First-principles data

Compound	Space group	Method	Remark	Result	measured
Hf₄MgN₂S	P6̄m2, No. 187	r²SCAN	-	D(E) averaged from about 0.2 eV below to about 0.2 eV above E_F 0.362 states/eV per atom	-
O₆TeW	P3̄, No. 147	GGA-PBEsol	doubtful: two programs disagree under PBEsol	orientationally averaged effective hole mass (harmonic average) 5.355 m_e	-
Hf₂S₃	C2/m, No. 12	GGA-PBEsol	-	volume 19.0 Å^3/atom	-
MgNi₂	Pnma, No. 62	HSE12s	-	volume 12.3 Å^3/atom	MgNi2 (P63/mmc): volume 13.29 Å³/atom (diffraction)